When Fe$_7$Pt (No. 65) is calculated with PBE, the atomic volume is 12.3 Å³/atom. When HfSnO$_4$ (No. 115) is calculated with PBEsol, the atomic volume is 11.3 Å³/atom. When Pt$_3$Cd$_3$Sn$_2$ (No. 6) (uniaxial strain ∥ [001]: +3%) is calculated with PET-OMAD-S (machine-learned potential), the atomic volume is 19.1 Å³/atom. When SrCo$_2$O$_3$ (No. 65) (ferromagnetic) is calculated with PBE, the atomic volume is 13.4 Å³/atom. In the lab, Al2O3 (R-3c) shows a volume of 8.47 Å³/atom (diffraction). We ran PBEsol on alpha-aluminum oxide (No. 167) and found that its atomic volume is 8.6 Å³/atom. We ran AM05 on RhAl3 (R-3m) and found that its atomic volume is 15.0 Å³/atom. We ran r²SCAN on Pb2SeTe (P3m1) and found that its atomic volume is 40.2 Å³/atom. When W2TaN3 (P-6m2) is calculated with SevenNet-l3i5 (machine-learned potential), the atomic volume is 10.4 Å³/atom.